Computed values

Compound, Symmetry, Case, Method, Remark, Result, expt.
NbCo3Si2, P4/mmm, on the lattice of NbCo3Ge2, GAM, -, total magnetic moment per atom 0.24 μB/atom, -
KSbI4, C2/m, -, rev-vdW-DF2, -, V/N 42.6 A^3/atom, -
Ti5MoRu4, P4/mmm, -, WC, -, mean density of states in a window of roughly ±0.2 eV centred on E_F 0.548 states/eV per atom, -
Ba3Nb2TiO9, P-3m1, -, vdW-DF-cx, -, mean density of states in a window of roughly ±0.4 eV centred on E_F 0.236 states/eV per atom, -
Sc4SbS3, Pmm2, -, HISS, -, calculated electronic band gap 0.00 eV, -
CaK2I4, C2/m, on the lattice of CaTl2I4, GGA-PBEsol, doubtful, average electron effective mass 0.70 m_0, -
FeNi4Zn2Sn, P4/mmm, -, LDA, not the ground state, lowest optical-branch frequency at the BZ center (negative for an imaginary mode) 102.8 cm⁻¹, -
CrMnPt6, P4/mmm, -, LDA, -, mean density of states in a window of roughly ±0.2 eV centred on E_F 1.140 states/eV per atom; DOS spin polarization near E_F 50.76 %; highest spin moment of any atom 3.515 Bohr magnetons, -
TiV3Sn2Ge2, P3m1, -, GGA-PBEsol, -, total magnetic moment per atom 0.02 μB/atom, -
Ti2NbB4, Immm, -, r²SCAN, -, reflectance at 589 nm 51.22 %; RI at 589 nm 3.370; RI at 193 nm 2.236; extinction coefficient k at 193 nm 2.239, -
tetragonal TaRu, -, -, GGA-PBEsol, -, mean density of states in a window of roughly ±0.2 eV centred on E_F 0.992 states/eV per atom; Fermi-surface average of v_F 4.945 10⁵ m/s, -
monoclinic Ba2BiTaO6, -, -, GGA-PBEsol, -, theoretical density 8.131 g/cc; mean distance to the closest neighbouring atom 2.161 Å; lattice parameter a 10.39 Å; cell parameter along the b axis 6.010 Å; c-axis length 6.089 Å; β (conventional cell) 125.2 °, -
Bi2Se2Te, Pm, -, HSE06+D3(BJ), -, calculated minimum vertical band gap 0.621 eV, "Bi2Se2Te (alloy, R-3m): band gap = 0.25 eV (ARPES at 10-80 K)"
Hf3Ta3GeSi2, P-62m, -, r²SCAN, -, theoretical density 12.56 g/cc; mean distance to the closest neighbouring atom 2.687 Å; lattice parameter a 7.037 Å; c-axis length 3.720 Å; mean bond length between the Ta site and its 12 nearest neighbours 2.940 Å, -
VTiTaSi3, Imm2, -, PET-OMat-S (machine-learned potential), -, lowest optical-branch frequency at the BZ center (negative for an imaginary mode) -63.07 cm⁻¹, -
Hf2Rh2Zn, P4/mbm, -, r²SCAN, -, V/N 17.4 A^3/atom, -